Simulation summary

Crystal; Symmetry; Case; Theory; Remark; Result; experiment
GeS2Se6Sn3; Pm; -; r²SCAN+D3(BJ); -; ΔH_f -0.4 eV atom⁻¹; -
niobium gallium carbide MAX phase; P63/mmc; +1.2% (11-20) biaxial strain; PBEsol; -; "DOS within ~0.2 eV of E_F 0.436 states/eV per atom; energy relative to the unstrained structure 4.542 meV atom⁻¹; mean in-plane normal stress in the tension-positive convention 4.224 GPa"; -
AgAuBaTe2; Cmme; -; B1WC; -; calculated lowest direct bandgap 1.542 eV; -
Ba2LaRuO6; R-3; -; PBEsol; not the ground state; mean atomic volume 15 Å^3/atom; Ba2LaRuO6 (P-1): volume = 15.59 Å³/atom (diffraction)
Ge4Nb3TiZr4; I-42m; -; vdW-DF2; -; ΔH_f -0.5 eV atom⁻¹; -
TaPt; Pmma; -; PBEsol; -; mean atomic volume 16 Å^3/atom; -
Cs4Sn4BrCl11; Pm; -; r²SCAN; -; mean atomic volume 33 Å^3/atom; -
Cs2NbO6Ta; Imm2; -; HISS; -; calculated bandgap 6.2 eV; -
Br4Cs2I2Te; I4/mmm; -; LDA; -; ΔH_f -1.3 eV atom⁻¹; -
NiPdZn2; P4/mmm; -; PBEsol; -; bulk elastic modulus 168 GPa; -
Br2CdCl2Na2; I4/mmm; -; SOGGA; -; ΔH_f -1.3 eV atom⁻¹; -
Ba2LaO6Ta; R-3; +2.4% (10-10) biaxial strain; MACE-MPA-0 (machine-learned potential); -; lowest Γ-point phonon frequency excluding acoustic modes (imaginary reported as negative) 53.88 cm⁻¹; -